First-principles data

SevenNet-l3i5 (machine-learned potential) run on ordered Ga0.5Al0.5P (space group P-4m2, tetragonal), at the lattice parameters of GaAlAs2 (remark: without LO-TO splitting) finished: ω_max(Γ) = 343 cm-1
PET-OMAD-S+D3(BJ) (machine-learned potential) run on 2H-S2Sn (remark: without LO-TO splitting) finished: ω_max(Γ) = 335 cm-1; vs measured: highest zone-centre phonon = 339 cm⁻¹ (single crystal, room-temperature far-infrared reflectivity)
PBE+D3(BJ) run on ordered WS1.75Se0.25 (space group Pm, monoclinic), -0.5% axial strain in the [010] direction finished: maximum distance from Se to its first-shell neighbors = 2.531 Å, average lateral strain = 0.082 %
r2SCAN meta-GGA run on CrB-type PtTh finished: near-Fermi-level density of states (DOS, window half-width ≈ 0.2 eV) = 0.613 states/eV per atom, mean Fermi velocity ⟨vF⟩ = 5.817 10⁵ m/s, polycrystalline shear modulus in the Voigt-Reuss-Hill approximation = 26.94 GPa, isotropic Young's modulus in the Voigt–Reuss–Hill (VRH) scheme = 75.59 GPa, νH = 0.403, polycrystalline P-wave velocity = 3.395 km/s
DFT-LDA run on ordered Si0.5Ge0.5 (space group R-3m, rhombohedral) finished: formation enthalpy = 0.02 eV/atom
DFT-LDA run on ordered GaTe0.25Se0.25S0.5 (space group P3m1, trigonal) finished: formation enthalpy = -0.53 eV/atom
DFT (PBE) run on CdHgSSe (space group P3m1) (remark: without LO-TO splitting) finished: ω_max(Γ) = 240 cm-1
DFT (PBE) run on TaHfC2 (space group P4/mmm) finished: mean atomic volume = 11.7 Å³ per atom
SevenNet-0 (machine-learned potential) run on SeSn, nanosheet, +1.2% in-plane biaxial strain finished: lowest optical-branch frequency at the BZ center (negative for an imaginary mode) = 40.34 cm-1
revTPSS run on Hf2TiNbN4 (space group Pmmm), +2% biaxial strain in the (100) plane finished: near-Fermi-level density of states (DOS, window half-width ≈ 0.2 eV) = 0.396 states/eV per atom
MACE-MPA-0 (machine-learned potential) run on LaB12Ge (space group P4/mmm) (remark: without LO-TO splitting) finished: ω_max(Γ) = 1261 cm-1
GLLB-SC run on Ba2O6SnTi (space group Amm2, orthorhombic), uniaxially strained by +2.4% along [100], zero transverse strain finished: calculated E_gap = 4.11 eV
DFT-LDA run on rock-salt SnS (space group Fm-3m), on the lattice of SnSe finished: avg. NN distance rNN = 2.944 Å, mean bond length between the S site and its 6 nearest neighbours = 2.944 Å
DFT (PBE) run on cubic AlF3, under biaxial strain of -0.75% in the (111) plane finished: calculated E_gap = 7.72 eV; vs measured: unstrained AlF3 (R-3c): band gap = 11.0 eV (approximate value)
PBEsol+D3(BJ) run on ordered In0.5Ga0.5P0.25As0.5Sb0.25 (space group Pmm2, orthorhombic), -1.6% axial strain in the [001] direction finished: mean atomic volume = 25.2 Å³ per atom
DFT-LDA run on Ge2Ga2Te5 (space group R3m) (remark: doubtful) finished: near-Fermi-level density of states (DOS, window half-width ≈ 0.2 eV) = 0.269 states/eV per atom
PET-MAD-S 1.6+D3(BJ) (machine-learned potential) run on ordered In0.5Ga0.25Al0.25Sb (space group Cm, monoclinic) finished: mean atomic volume = 31.4 Å³ per atom
DFT (PBE) run on HfO6SnSr2 (space group I4/m, tetragonal), uniaxially strained by -3% along [110], zero transverse strain finished: average electron effective mass = 0.39 m_0
r2SCAN meta-GGA run on C3HfTa2 (space group P-3m1, trigonal) finished: mean atomic volume = 11.5 Å³ per atom
PBE+D3(BJ) run on NbW3S4Se4 (space group Pm) finished: near-Fermi-level density of states (DOS, window half-width ≈ 0.4 eV) = 0.254 states/eV per atom
PET-OMat-S (machine-learned potential) run on ordered ZnS0.5Se0.25Te0.25 (space group P3m1, trigonal) finished: C44 = 22.52 GPa
mBJ run on GeO6Zr2 (space group C2, monoclinic) finished: calculated E_gap = 6.03 eV
GW (G0W0@PBE) run on cubic O3SrTi finished: calculated E_gap = 3.31 eV; vs measured: band gap = 3.25 eV (cubic perovskite)
PET-OMAD-S (machine-learned potential) run on BiKLa (space group I4/mmm, tetragonal), strained +2.25% in shear between [001] and [100] finished: strain energy = 0.484 meV per atom, shear stress σs = 0.176 GPa